{"compound": "UAg2Tl2Se4", "space_group": "C2/m", "method": "DFT-LDA", "net magnetization [Bohr magnetons per atom]": 0.22}
{"compound": "PtCo3Al4", "space_group": "Im-3m", "method": "DFT (PBEsol)", "net magnetization [Bohr magnetons per atom]": 0.16}
{"compound": "Ba2UMnS2O4", "space_group": "I4/mmm", "method": "HSE06 hybrid DFT", "net magnetization [Bohr magnetons per atom]": 0.50}
{"compound": "CoPt3", "space_group": "I4/mmm", "method": "r²SCAN+rVV10", "net magnetization [Bohr magnetons per atom]": 0.77, "lab value": "Co0.25Pt0.75 (Pm-3m): saturation moment per atom = 0.61 μB"}
{"compound": "KMnTe2", "space_group": "I-4m2", "system": "(100) surface plane, film thickness 4.3 Å", "method": "TM", "net magnetization [Bohr magnetons per atom]": 1.00}
{"compound": "Nb2CrMn3Ru6", "space_group": "C2/m", "method": "HSE06 hybrid DFT", "net magnetization [Bohr magnetons per atom]": 1.15}
{"compound": "Er", "space_group": "P63/mmc", "method": "BEEF-vdW", "net magnetization [Bohr magnetons per atom]": 2.56, "lab value": "saturation moment per atom = 9.1 μB"}
{"compound": "VCoAs", "space_group": "Pnma", "system": "(001) surface plane, film thickness 10.3 Å", "method": "DFT (PBEsol)", "net magnetization [Bohr magnetons per atom]": 0.12}
{"compound": "Ti3PdPt2In3", "space_group": "P-6", "method": "BEEF-vdW", "net magnetization [Bohr magnetons per atom]": 0.18}
{"compound": "FeZn2", "space_group": "Cmcm", "system": "(001) surface plane, film thickness 6.3 Å", "method": "HISS", "net magnetization [Bohr magnetons per atom]": 1.03}
{"compound": "FeCr2Se4", "space_group": "C2/m", "method": "HSE06 hybrid DFT", "net magnetization [Bohr magnetons per atom]": 1.43}
{"compound": "ThCr2Si2-type TbIr2Si2", "method": "r2SCAN meta-GGA", "net magnetization [Bohr magnetons per atom]": 1.24}
{"compound": "Fe6Ga", "space_group": "R-3m", "system": "(0001) surface, 11.4 Å film", "method": "DFT (PBEsol)", "net magnetization [Bohr magnetons per atom]": 1.99}
{"compound": "Cr5Al6", "space_group": "Immm", "method": "r2SCAN meta-GGA", "remark": "not the ground state", "net magnetization [Bohr magnetons per atom]": 1.30}
{"compound": "FePd3Au", "space_group": "C2/c", "system": "(001) surface plane, film thickness 6.7 Å", "method": "HSE06 hybrid DFT", "net magnetization [Bohr magnetons per atom]": 0.81}
{"compound": "SrMn2F6", "space_group": "C2/m", "method": "HSE06 hybrid DFT", "remark": "not the ground state", "net magnetization [Bohr magnetons per atom]": 1.11}
{"compound": "CoPt6Ni5", "space_group": "Cmmm", "system": "(010) surface plane, film thickness 11.4 Å", "method": "DFT (PBEsol)", "net magnetization [Bohr magnetons per atom]": 0.64}
{"compound": "RuIr2Co2", "system": "(0001) film, about 10 Å thick (on the ordered crystal's own axes), with Cu for the outermost Ir", "method": "HSE06 hybrid DFT", "net magnetization [Bohr magnetons per atom]": 1.02}
{"compound": "CmCl3", "space_group": "P63/m", "system": "(10-10) surface, 19.1 Å film", "method": "PBEsol+U", "net magnetization [Bohr magnetons per atom]": 1.75}
{"compound": "PdCrO4", "space_group": "I41md", "method": "optB88-vdW", "net magnetization [Bohr magnetons per atom]": 0.32}
{"compound": "Fe3CoNi2Ge3", "space_group": "Amm2", "method": "HSE06 hybrid DFT", "net magnetization [Bohr magnetons per atom]": 1.05}
{"compound": "CuV2O6", "space_group": "P-1", "method": "HSE06 hybrid DFT", "net magnetization [Bohr magnetons per atom]": 0.11}
{"compound": "Pt12Co2Ni", "space_group": "I4/m", "method": "DFT (PBEsol)", "net magnetization [Bohr magnetons per atom]": 0.49}
{"compound": "Zr4Fe2As3", "space_group": "Amm2", "method": "r2SCAN meta-GGA", "net magnetization [Bohr magnetons per atom]": 0.46}